DFT results

With HSE06@PBE, we obtain for boron subphosphide (space group #166) (ε_biax = +2% in the (101̄0) plane, all other strains zero) a calculated electronic band gap of 3.17 eV. In experiments on unstrained B6P (R-3m), the band gap is 3.3 eV (300 K, indirect).
With DFT (r2SCAN), we obtain for ordered W₀.₅Mo₀.₅S₂ (space group #187) a calculated electronic band gap of 0.92 eV. In the lab, W0.5Mo0.5S2 (alloy, P63/mmc) shows a band gap of 1.4 eV (photoluminescence at ambient conditions).
With DFT (LDA), we obtain for GaGeSbSe₄ (space group #119) (at 3 gigapascals) a calculated electronic band gap of 0.00 eV.
Calculations on rhenium tetraboride (space group #71) ((010) biaxial strain, ε = +1.5%) with DFT (PBE) yield a calculated electronic band gap of 0.00 eV.